{"compound": "CuIn5S8 thiospinel", "lab value": "CuIn5S8 (alloy, Fd-3m): smallest direct gap = 1.62 eV (300 K, photoresponse edge of a surface barrier), band gap = 1.5 eV (optical gap)", "method": "HSE06", "calculated E_g^dir [eV]": 1.16, "calculated band gap in the presence of spin-orbit coupling [eV]": 1.08}
{"compound": "Ti3InGa2", "space_group": "Pmma", "method": "r²SCAN", "modulus of elasticity in shear [GPa]": 71, "Young's modulus [GPa]": 177}
{"compound": "ScSbS3", "space_group": "Pnma", "method": "evGW0", "calculated electronic band gap [eV]": 2.53}
{"compound": "Ni(IO3)2 (nickel(II) iodate)", "space_group": "P3", "method": "r²SCAN", "B_0 [GPa]": 39}
{"compound": "LiZnSnSbO6", "space_group": "R3", "method": "r2SCAN+rVV10", "B_0 [GPa]": 174}
{"compound": "La2Sc3O7", "space_group": "C2/m", "system": "(20-3) slab", "method": "r²SCAN", "work function φ [eV]": 3.06}
{"compound": "YIr3B", "space_group": "Cm", "method": "RPBE", "adsorption energy of atomic nitrogen at the GGA-RPBE level [eV]": -0.82}
{"compound": "Co5Pt4", "space_group": "P4/mmm", "method": "r²SCAN", "B_0 [GPa]": 224}
{"compound": "RbKSn2O3", "space_group": "R-3m", "system": "(0001) slab", "method": "r²SCAN", "surface energy γ [J/m2]": 0.25}
{"compound": "MoSeS (molybdenum sulfide selenide)", "space_group": "P-3m1", "method": "r2SCAN+rVV10", "ρ [g/cm³]": 5.87, "energy above the lowest-energy combination of other phases [meV atom⁻¹]": 16, "atomization energy per atom [eV per atom]": 4.78}
{"compound": "Mn2FeGe", "space_group": "F-43m", "method": "r²SCAN", "volume [Å3/atom]": 12.9}
{"compound": "HgBe3Te4", "space_group": "Pmn21", "method": "r2SCAN+rVV10", "modulus of elasticity in shear [GPa]": 32, "Young's modulus [GPa]": 80}
{"compound": "CsCuSnO3", "space_group": "C2/c", "method": "r2SCAN+rVV10", "modulus of elasticity in shear [GPa]": 12, "Young's modulus [GPa]": 32}
{"compound": "Mg29Hf6BiN4", "space_group": "P3m1", "method": "r²SCAN", "volume [Å3/atom]": 20.6}
{"compound": "PbCd7Cl12F6", "space_group": "P312", "method": "HSE06+D3", "volume [Å3/atom]": 21.3}
{"compound": "PtTl", "space_group": "P6/mmm", "system": "(10-12) slab", "method": "r²SCAN", "work function φ [eV]": 4.23}